orthorhombic tungsten monoboride (WB) [Cmcm] (at the lattice parameters of CrB) was studied in LDA (VWN), where its near-Fermi-level density of states (DOS, window half-width ≈ 0.2 eV) equals 0.299 states/eV per atom and its mean carrier speed at the Fermi energy equals 8.420 10⁵ m/s.
monoclinic AuCuGa$_{2}$TeSe$_{3}$ [Cm] was studied in HISS, where its electron band mass equals 0.10 m_e.
Within GGA-PBEsol, CsMg4Bi3 [P4/mmm] (remark: doubtful) is found to have a total (electronic + ionic) dielectric constant of 17.6.
rhombohedral Ga$_{4}$AlN$_{2}$As$_{3}$ [R3m] was studied in r2SCAN+SOC (remark: doubtful: it includes the strain energy of another functional's geometry), where its heat of formation equals -0.29 eV per atom.
SrMg4Sc [F-43m] (+0.8% uniaxial strain along [110]) was studied in AM05, where its calculated band gap E$_{g}$ equals 0.00 eV.
Within HSE, rhombohedral CaZn$_{3}$Se$_{3}$Te [R3m] is found to have a calculated band gap E$_{g}$ of 1.63 eV.
cubic Cs$_{2}$NaCdF$_{6}$ [Fm-3m] was studied in HSE, where its heat of formation equals -2.31 eV per atom.
trigonal ZnNiSb$_{2}$ [P-3m1] was studied in SevenNet-0 (machine-learned potential), where its bulk modulus B equals 63 GPa.
Within r²SCAN, rhombohedral Ca$_{3}$La$_{2}$ [R-3m] (at 2 GPa) is found to have a volume strain ε$_{V}$ of -8.268 %.
tetragonal Mg$_{4}$IrMn [I422] was studied in r²SCAN, where its total magnetic moment per atom equals 0.68 μ_B/atom.
monoclinic CaAl$_{2}$Ge$_{2}$ [C2/m] was studied in HSE, where its mean atomic volume equals 21.7 Å^3/atom. Experiment gives CaAl2Ge2 (P-3m1) a volume of 21.68 Å³/atom (293 K, diffraction).
tetragonal CsRbIn$_{2}$O$_{4}$ [I-4] was studied in MACE-MPA-0 (machine-learned potential), where its Voigt–Reuss–Hill shear modulus equals 13.68 GPa, its polycrystalline Young's modulus (Hill) equals 36.82 GPa, its C11 equals 84.05 GPa, its C12 equals 29.21 GPa, its C13 equals 33.52 GPa and its C33 equals 35.59 GPa.
Within optB88-vdW+SOC, Ni4N [Pm-3m] (-1.2% biaxial strain in the (001) plane) is found to have a total magnetic moment per atom of 0.23 μ_B/atom.
Within HSE, tetragonal Hf$_{3}$V$_{3}$C$_{5}$N [P4/mmm] is found to have a calculated band gap E$_{g}$ of 0.00 eV.
Zr2InB2 [Cmmm] was studied in r²SCAN, where its near-Fermi-level density of states (DOS, window half-width ≈ 0.2 eV) equals 0.323 states/eV per atom, its unscreened plasma energy averaged over polarisation directions equals 4.222 eV and its ⟨ρλ⟩ (orientational average) equals 16.75 10⁻¹⁶ Ω m².
trigonal NaSnP [P3m1] was studied in PET-OMat-S (machine-learned potential), where its heat of formation equals -0.32 eV per atom.
Within GGA-PBEsol, monoclinic BaSnHgO$_{2}$Cl$_{2}$ [Cm] (remark: doubtful) is found to have a mean atomic volume of 22.3 Å^3/atom.
Within r²SCAN, rhombohedral Ta$_{5}$Mo$_{2}$ [R-3m] is found to have a density ρ of 15.08 g/cm^3, an average nearest-neighbor distance ⟨d$_{NN}$⟩ of 2.728 Å, an a-axis length of 4.625 Å and a mean first-shell distance ⟨R⟩ for the Ta site of 2.955 Å.
tetragonal Hf$_{3}$TiRh$_{2}$ [P4mm] (ε$_{biax}$ = -2.25% in the (001) plane) was studied in DFT-LDA, where its near-Fermi-level density of states (DOS, window half-width ≈ 0.2 eV) equals 0.644 states/eV per atom.
Within r²SCAN, rhombohedral CaCoPH [R-3m] is found to have a near-Fermi-level density of states (DOS, window half-width ≈ 0.2 eV) of 0.686 states/eV per atom.
LaSO [I4/mmm] was studied in r²SCAN, where its mean atomic volume equals 20.5 Å^3/atom. As measured, LaSO (Cmce) has a volume of 19.43 Å³/atom (diffraction).
Within r²SCAN, dolomite CaMgC2O6 [R-3] is found to have a lowest ω$_{opt}$(Γ) (< 0 if imaginary) of 154.3 cm-1, an average lattice thermal conductivity at 300 K of 7.685 W/m-K, a κ$_{L}$ (⊥ c, 300 K) of 8.144 W/m-K, a c-axis phonon thermal conductivity κ$_{ph}$ at T = 300 K of 6.767 W/m-K and a directionally averaged lattice thermal conductivity at 300 K without isotope scattering of 7.737 W/m-K. Experimentally, it has a thermal conductivity of 5.3 W/(m K) (dolomite, 293 K), a thermal conductivity of 4.7 W/(m K) (dolomite, single crystal, in the basal plane, 298 K) and a thermal conductivity of 4.3 W/(m K) (dolomite, single crystal, along c, 298 K).
monoclinic Li$_{4}$Ag$_{3}$AuS$_{4}$ [C2/m] was studied in rev-vdW-DF2 (remark: doubtful), where its electron band mass equals 0.50 m_e.
Within optB88-vdW, monoclinic Ba$_{3}$Sr$_{3}$Te$_{2}$Se$_{4}$ [C2] (remark: doubtful) is found to have an electron band mass of 0.37 m_e.